Calculated properties

When ZrCu2In (Fm-3m) is calculated with DFT (r2SCAN), the energy of formation is -0.28 eV/atom. We ran rVV10+U on LaFe2 (No. 227) and found that its volume is 17.6 Å³/atom. When NiPtCu2 (C2/m) is calculated with DFT (PBEsol), the density of states within about 0.4 eV of the Fermi level is 0.909 states/eV per atom, the spin polarisation near the Fermi level is -12.15 %, the highest zone-centre vibration of the computed cell is 282.1 cm⁻¹ and the largest spin moment on one atom is 0.169 μB. We ran RPA@r2SCAN on VW3 (No. 123) and found that its energy of formation is -0.08 eV/atom. We ran HSE12s on Nb2Mo3N5 (P-6m2) and found that its calculated band gap is 0.00 eV. When Nb2W (I4/mmm) is calculated with rev-vdW-DF2, the volume is 17.2 Å³/atom. We ran DFT (PBEsol) on Ga2Al2N3P (No. 156) (+1.6% biaxial strain parallel to (0001), zero out-of-plane strain) and found that its density of states within about 0.2 eV of the Fermi level is 0.048 states/eV per atom, its energy relative to the unstrained cell is 6.987 meV/atom and its mean in-plane stress, positive in tension is 5.298 GPa. When RuAl (No. 123) is calculated with hybrid DFT (HSE06), the density of states within about 0.2 eV of the Fermi level is 0.627 states/eV per atom and the mean Fermi velocity is 6.614 10⁵ m/s. When SrMgZnGa2 (No. 119) (+0.75% (110) biaxial strain) is calculated with DFT (r2SCAN), the strain normal to the (110) plane is -0.446 %. When OsSi4P4 (No. 1) is calculated with DFT (PBEsol), the volume is 16.7 Å³/atom. When NbPdSi (No. 107) is calculated with SevenNet-l3i5 (machine-learned potential), the energy of formation is -0.46 eV/atom. When MgTiF6 (No. 225) is calculated with SevenNet-0+D3(BJ) (machine-learned potential), the energy of formation is -3.45 eV/atom. When Ir4Co (I4/m) is calculated with vdW-DF-cx, the density of states within about 0.4 eV of the Fermi level is 1.165 states/eV per atom, the spin polarisation near the Fermi level is -3.46 % and the largest spin moment on one atom is 1.186 μB. When K2SnSe3 (P-1) (-1.5% biaxial strain in the (001) plane) is calculated with DFT (PBEsol), the calculated smallest direct gap is 1.600 eV. We ran DFT (r2SCAN) on MgIr2Ga (No. 123) and found that its bulk modulus is 208 GPa. When Mg4HgZnTe6 (P3m1) is calculated with hybrid DFT (HSE06), the lowest optical phonon at the zone centre (negative if imaginary) is 19.10 cm⁻¹. In the lab, unstrained HfSe2 (1T, P-3m1) shows a smallest direct gap of 2.02 eV (reflectivity). We ran DFT (LDA) on 1T-HfSe2 (P-3m1) (+1.6% uniaxial strain along [1-100], other dimensions held) (remark: doubtful: the gap is so narrow that the bands may be crossed or inverted) and found that its calculated smallest direct gap is 1.089 eV. When RhNi2Sn (No. 123) is calculated with DFT (PBEsol), the net moment is 0.11 μB/atom. We ran DFT (r2SCAN) on NiZnAl (P42/mmc) and found that its volume is 14.7 Å³/atom. We ran DFT (LDA) on Na2Li2TiO4 (No. 12) and found that its energy of formation is -2.59 eV/atom. When CdMg6S7 (No. 160) is calculated with PET-MAD-S 1.6+D3(BJ) (machine-learned potential), the volume is 22.7 Å³/atom. When TaVGe (I4/mmm) is calculated with DFT (r2SCAN), the density of states within about 0.2 eV of the Fermi level is 0.561 states/eV per atom, the Drude plasma energy (mean over directions) is 3.956 eV, the Drude plasma energy (in the basal plane) is 3.962 eV, the Drude plasma energy (along c) is 3.943 eV, the resistivity times mean free path, ρλ (mean over directions) is 13.59 10⁻¹⁶ Ω m² and the resistivity times mean free path, ρλ (in the basal plane) is 13.63 10⁻¹⁶ Ω m². Measurements on BaHgSn (P63/mmc) find a volume of 33.17 Å³/atom (diffraction). We ran DFT (LDA) on BaHgSn (No. 187) and found that its volume is 32.1 Å³/atom. We ran G0W0+BSE on Cd2P2O7 (No. 12) (at the lattice parameters of Co2P2O7) and found that its binding energy of the lowest direct exciton is 0.922 eV and its refractive index at 589 nm with excitons is 1.733.